Calculated properties

| Compound | Space group | System | Method | Remark | Result | experiment |
|---|---|---|---|---|---|---|
| orthorhombic Ni₅Zr | Cmmm | uniaxial strain ∥ [010]: -0.8% | HISS | - | density of states within about 0.2 eV of the Fermi level 0.292 states/eV per atom; energy relative to the unstrained cell 0.330 meV/atom; uniaxial stress, positive in tension -1.093 GPa | - |
| cubic AgCuInMg | F4̄3m | - | hybrid DFT (HSE06) | - | calculated band gap 0.00 eV | - |
| SrAg2SiSTe3 | Cm | - | r2SCAN+rVV10 | doubtful: it relaxed to a cell whose proportions differ from the given one's by over 8% | volume 28.7 Å³ per atom | - |
| orthorhombic BaGeInZn₂ | Imm2 | - | DFT (PBEsol) | - | longitudinal speed of sound in a polycrystal 3.871 km/s; transverse speed of sound in a polycrystal 2.284 km/s; elastic Debye temperature 266.2 K | - |
| orthorhombic Mg₃O₅Zn₂ | Immm | at a pressure of 6 GPa | DFT (PBEsol) | - | volume 9.2 Å³ per atom | - |
| WZrC2 | P-6 | on the lattice of WTiC2 | optB86b-vdW | - | density of states within about 0.4 eV of the Fermi level 0.539 states/eV per atom | - |
| BaCuGa2 | R-3m | - | HSE12s | - | density of states within about 0.2 eV of the Fermi level 0.596 states/eV per atom; mean Fermi velocity 5.153 10⁵ m/s | - |
| cubic Ba₂MgO₆Se | Fm3̄m | - | MN15 | - | calculated band gap 5.42 eV | - |
| In2Al2PSb2As | Pmm2 | - | DD-PBE0+SOC | - | calculated band gap 0.60 eV | - |
| cubic AuLi | P2₁3 | keeping the AuZn lattice | hybrid DFT (HSE06) | - | calculated band gap 0.00 eV | - |
| rhombohedral O₆TeW | R3̄ | - | DFT (LDA) | - | volume 11.9 Å³ per atom | - |
| rhombohedral InLaS₂ | R3̄m | - | vdW-DF | doubtful: the gap is so narrow that the bands may be inverted | hole mass (harmonic mean over directions) 0.319 m_e | - |
| rhombohedral Ca₂CuPt₃ | R3̄m | - | DFT (PBEsol) | without LO-TO splitting | highest zone-center phonon frequency 249 cm⁻¹ | - |
| tetragonal Au₅La | P4/mmm | - | r2SCAN-L | - | volume 21.1 Å³ per atom | - |
| monoclinic N₃Ti₂Zr₂ | C2/m | - | DFT (r2SCAN) | - | density 6.226 g/cm³; mean distance to the nearest neighbour 2.132 Å; lattice constant a 10.19 Å; lattice constant b 3.084 Å; lattice constant c 5.499 Å; β of the conventional cell 98.70 ° | - |
| CaMgO2 | Pmmn | +0.8% biaxial strain in the (001) plane | PET-MAD-S 1.6 (machine-learned potential) | - | volume 11.7 Å³ per atom | - |
| cubic Ni₃Pb | Pm3̄m | keeping the Pt₃Pb lattice | DFT (PBEsol) | - | density of states within about 0.2 eV of the Fermi level 1.013 states/eV per atom; mean Fermi velocity 1.013 10⁵ m/s; largest spin moment on one atom 0.000 μB | - |
| orthorhombic Na₂O₄Pd₃ | Immm | uniaxial strain ∥ [001]: +1% | optPBE-vdW | - | volume 12.8 Å³ per atom | - |
| monoclinic F₂HIn | C2/m | - | N12 | - | mean electronic relative permittivity 2.661; long-wavelength refractive index (mean over directions) 1.631 | - |
| tetragonal Co₂NbSi₂ | I4/mmm | - | DFT (LDA) | without LO-TO splitting | highest zone-center phonon frequency 581 cm⁻¹ | - |
| ceria (CeO2) | Fm-3m | +1.5% biaxial strain in the (111) plane, other dimensions held | LAK | - | calculated band gap 2.04 eV | unstrained CeO2 (Fm-3m): band gap = 3.2 eV (approximate value) |
| monoclinic AlCdCuS₃ | Cm | - | DFT (PBEsol) | - | shear modulus (Hill average) 26.85 GPa; Young's modulus (Hill average) 72.25 GPa; Poisson's ratio (Hill average) 0.345; longitudinal speed of sound in a polycrystal 5.254 km/s; transverse speed of sound in a polycrystal 2.553 km/s | - |
| orthorhombic FeGaInMn | Pmmm | - | optB88-vdW | - | formation energy 0.16 eV per atom | - |
| tetragonal FH₂K₂Rb | I4/mmm | (001)-plane biaxial strain: +0.75% | LAK | - | energy relative to the unstrained cell 0.233 meV/atom; mean in-plane stress, positive in tension 0.403 GPa | - |
| cubic AsNiSc | F4̄3m | (001)-plane biaxial strain: -0.5% | DFT (PBEsol) | - | volume 15.8 Å³ per atom | - |
| SrInGaSe4 | I222 | - | DFT (PBEsol) | - | longitudinal speed of sound in a polycrystal 3.333 km/s; transverse speed of sound in a polycrystal 1.919 km/s; elastic Debye temperature 211.3 K | - |
| rhombohedral MgSe₃Te₂Zn₄ | R3m | - | DFT (r2SCAN) | - | lowest optical phonon at the zone centre (negative if imaginary) 28.67 cm⁻¹ | - |
| tetragonal Pd₂Si | P4/nmm | - | MACE-MPA-0 (machine-learned potential) | - | elastic Debye temperature 264.4 K | Pd2Si (P-62m): Debye temperature = 337 K (calorimetric, low-temperature specific heat) |
| tetragonal Sb₂V | I4/mcm | (110)-plane biaxial strain: -1% | DFT (PBEsol) | - | volume 19.2 Å³ per atom | unstrained Sb2V (I4/mcm): volume = 20.18 Å³/atom (293 K, diffraction) |
| tetragonal BeO | I4/m | - | DFT (r2SCAN) | - | calculated smallest direct gap 7.230 eV | BeO (P63mc): band gap = 10.59 eV (ground-state structure, not zinc-blende) |
| trigonal La₂O₂Se | P3̄m1 | at a pressure of 2 GPa | DFT (LDA) | - | volume 19.3 Å³ per atom | La2O2Se (P-3m1) at ambient pressure: volume = 20.44 Å³/atom (diffraction) |
| trigonal PtTe₄Ti | P3̄m1 | - | r2SCAN+rVV10 | - | lattice constant a 3.935 Å; lattice constant c 11.95 Å; density 7.810 g/cm³; mean distance to the nearest neighbour 2.734 Å | - |